Computed values

With PET-OMat-S (machine-learned potential), we obtain for Pt3Cu2 in R-3m, #166 (at 4 GPa) a cell volume per atom of 14.0 A^3/atom.
With PBEsol, we obtain for ordered AlP0.6Sb0.4 in R3m, #160 ((10-10) biaxial strain, ε = -4.5%) a cell volume per atom of 22.4 A^3/atom.
With SevenNet-0 (machine-learned potential), we obtain for Co4NbV3 in I4/mmm a cell volume per atom of 12.4 A^3/atom.
Calculations on PtPdNi2Si2 in P4mm, #99 with PBEsol yield a cell volume per atom of 12.5 A^3/atom.
Calculations on Hf2Sn in Fmmm, #69 with r2SCAN yield a cell volume per atom of 21.7 A^3/atom.
With PET-MAD-S 1.6 (machine-learned potential), we obtain for FrCsBaSrF6 in F-43m, #216 a cell volume per atom of 23.9 A^3/atom.
With GFN1-xTB (tight binding), we obtain for InGa2BAs4 in Cm, #8 a cell volume per atom of 21.2 A^3/atom.
With optB86b-vdW, we obtain for TiNiCuAl in F-43m, #216 ((001) biaxial strain, ε = +0.5%) a cell volume per atom of 13.0 A^3/atom.
As measured, unstrained ZnWO4 (P2/c) has a volume of 11.07 Å³/atom (293 K, diffraction). Calculations on ZnWO4 in P2/c (-2.4% uniaxial strain along [001]) with r2SCAN yield a cell volume per atom of 10.9 A^3/atom.
Calculations on SnCdZn6Se8 in P-42m, #111 with PET-OMat-S (machine-learned potential) yield a cell volume per atom of 26.1 A^3/atom.
Calculations on TlAt in Fm-3m, #225 with optB88-vdW yield a cell volume per atom of 46.1 A^3/atom.
With PBEsol, we obtain for Cu3Al2NiO6 in C2/m (remark: doubtful: it relaxed to a cell whose proportions differ from the given one's by over 8%) a cell volume per atom of 10.0 A^3/atom.
Calculations on PbGe8Si3 in P3m1, #156 with LDA yield a cell volume per atom of 22.8 A^3/atom.
Calculations on ordered GeS0.125Se0.375Te0.5 in R-3m, #166 with PET-MAD-S 1.6 (machine-learned potential) yield a cell volume per atom of 24.2 A^3/atom.
Calculations on BaCdOS in P6_3mc, #186 with PBEsol yield a cell volume per atom of 23.2 A^3/atom.
With PET-OMAD-S (machine-learned potential), we obtain for ordered Mg0.5Cd0.5Se in I4_1/amd, #141 a cell volume per atom of 21.4 A^3/atom.
With PET-OMat-S (machine-learned potential), we obtain for Zn3MoO6 in R-3 a cell volume per atom of 11.5 A^3/atom.
Calculations on PtPdSi in P4/nmm, #129 with HSEsol+SOC yield a cell volume per atom of 14.1 A^3/atom.
With r2SCAN, we obtain for ZrCuGa5 in P4/mmm, #123 a cell volume per atom of 16.7 A^3/atom.
With PET-MAD-S 1.6 (machine-learned potential), we obtain for ordered Ga0.6Al0.4As0.2Sb0.8 in R3m, #160 (-0.8% [0001] uniaxial strain) a cell volume per atom of 27.8 A^3/atom.
With PBEsol, we obtain for Ca6HfSe5S3 in Fmm2 a cell volume per atom of 25.2 A^3/atom.
Calculations on Y3LuGa2B2 in Cm, #8 with SG4 yield a cell volume per atom of 19.2 A^3/atom.
Measurements on Ga2S3 (Cc) find a volume of 21.34 Å³/atom (294 K, diffraction). Calculations on Ga2S3 in R-3c, #167 with r2SCAN yield a cell volume per atom of 18.2 A^3/atom.
With r2SCAN, we obtain for K2AcLaSe4 in P2/m, #10 a cell volume per atom of 33.6 A^3/atom.
With PBEsol, we obtain for SrSnAs in Cmcm a cell volume per atom of 28.3 A^3/atom.
Calculations on NaYOsH6 in F-43m (at 8 GPa) with r2SCAN yield a cell volume per atom of 8.8 A^3/atom.
Calculations on Zr3S5Te in P3m1, #156 with vdW-DF3-opt1 yield a cell volume per atom of 23.2 A^3/atom.
With BEEF-vdW, we obtain for TiRuAgPt in Pmmm, #47 a cell volume per atom of 15.6 A^3/atom.
With PBEsol+D3(BJ), we obtain for ordered CsLiMg0.5Zn0.5S2 in C222, #21 a cell volume per atom of 22.0 A^3/atom.
With HSE06, we obtain for In4Sb3Se in Pmm2, #25 a cell volume per atom of 27.5 A^3/atom.
With r2SCAN, we obtain for ordered In0.5Ga0.5P0.5Sb0.5 in P3m1, #156 a cell volume per atom of 27.2 A^3/atom.
Calculations on Pt8AgAu in P2/m, #10 with BEEF-vdW yield a cell volume per atom of 16.4 A^3/atom.